According to r2SCAN, BaAcZrNbON4 in P4mm has a net magnetic moment of 0.00 μB per atom.
According to r²SCAN+U, ZnNiRuO4 in P4_122, No. 91 has a theoretical band gap of 0.28 eV.
At the r²SCAN+U+rVV10 level, K2NaYAl2V8Si14O46 in P1, No. 1 (remark: the magnetic order is undecided) shows a net magnetic moment of 0.05 μB per atom.
At the r2SCAN level, the (021) surface of alpha-PbO2-type GeO2 in Pbcn shows an ionization potential of 8.43 eV.
At the r2SCAN level, K8Ag2MoS8 in C2, No. 5 shows a volume of 32.2 Å³ per atom.
At the r²SCAN+rVV10 level, LaBiZnO4 in Pca2_1, No. 29 shows a formation energy of -2.26 eV per atom.
According to r2SCAN, Co2Rh in Fd-3m, No. 227 has a theoretical band gap of 0.00 eV.
At the r2SCAN level, Sc2TiMnRh2 in P-3m1, No. 164 shows a bulk modulus of 118 GPa.
At the r2SCAN level, Ti3MoN5 in P-6m2, No. 187 shows a formation energy of -1.20 eV per atom.
According to r²SCAN+U, ScTiOsO6 in P1, No. 1 has a density of 6.47 g/cm³ and an energy above competing phases of 138 meV/atom.
According to HSE06, Na2Fe2Ru2O9 in P-3c1, No. 165 has a theoretical least direct gap of 2.45 eV.
According to r²SCAN+U, Cu2CoScO5 in Cmce has a formation energy of -1.76 eV per atom.
At the PBEsol+DMFT at 600 K with a fixed double counting, paramagnetic level, Ga2Nb3S6 in R32, No. 155 shows a paramagnet's gap by DMFT of 0.0 eV, a mass enhancement by DMFT of 1.10, an electronic heat capacity coefficient γ by DMFT, per formula unit of 7.6 mJ/(mol K²), a largest instantaneous local moment along one axis by DMFT of 1.69 μB and a paramagnet's largest lasting local moment along one axis by DMFT of 0.11 μB.
At the r²SCAN+rVV10 level, W3S7 in P1, No. 1 shows a formation energy of -0.82 eV per atom.
According to r²SCAN+rVV10, Cu2Fe2WS5 in P1, No. 1 has a largest atomic moment of 3.14 μB and a magnetisation of 0.11 T.
At the r²SCAN+U level, Cu3MnO4 in Cc, No. 9 shows a gain of the lowest order found, collinear or not, over the try's own of 0.0 meV per magnetic atom, a gain of a non-collinear order with the crystal held of 0.0 meV per magnetic atom, a gain of a non-collinear order over the lowest collinear one of 0.0 meV per magnetic atom, a gain of a non-coplanar order over the lowest flat or collinear one of 0.0 meV per magnetic atom, a lead of the lowest order, collinear or not, over parallel spins of 44 meV per magnetic atom and a magnetisation with spins free to turn of 0.00 T.
According to HSE06, As2TeSeS in Cc, No. 9 has a theoretical band gap of 1.14 eV.
At the an optimally tuned hybrid with spin-orbit coupling level, Bi2S3 in R-3m, No. 166 shows a theoretical band gap of 0.60 eV. Experimentally, Bi2S3 (orthorhombic, Pnma) has a band gap of 1.3 eV.
At the r2SCAN level, VWCr2 in Cmme, No. 67 shows a formation energy of -0.01 eV per atom.
According to r2SCAN, Pd15P2(11-26) surface in R-3, No. 148 has a surface energy of 1.52 J/m².
According to r2SCAN, HfTa2C2 in R-3m, No. 166 has a bulk modulus of 261 GPa.
At the HSE06 level, La4YTi4N10 in I4/mmm shows a theoretical band gap of 0.00 eV.
According to r2SCAN, Cu2SiO5 in P-1, No. 2 has a theoretical least direct gap of 1.06 eV.
At the r2SCAN level, LiMn6O12(101) surface in P2/m, No. 10 shows a surface energy of 0.75 J/m².
At the r²SCAN+rVV10 level, Zr2AlSb2 in Immm shows a net magnetic moment of 0.00 μB per atom.
At the r2SCAN level, PbCu2O4 in I4_1/a, No. 88 shows a density of 8.65 g/cm³ and an energy above competing phases of 4 meV/atom.
At the r²SCAN+rVV10 level, SrTiNb2N5 in P21/m shows a formation energy of -1.44 eV per atom.
According to r2SCAN, Be4SiC3 in I-4m2, No. 119 has a shear modulus of 224 GPa and a Young's modulus of 494 GPa.
According to r2SCAN, CuFe5N4 in C2/m, No. 12 has a density of 5.86 g/cm³, an energy above competing phases of 241 meV/atom, a cohesive energy of 4.52 eV/atom and a states at Fermi level of 0.44 per eV per atom.
According to r2SCAN, AlVO4 in Cmcm has a bulk modulus of 122 GPa.
According to r2SCAN, BeO in Fdd2, No. 43 has a net magnetic moment of 0.00 μB per atom.
At the r²SCAN+U level, FeRhO3 in R3c, No. 161 shows a bulk modulus of 233 GPa.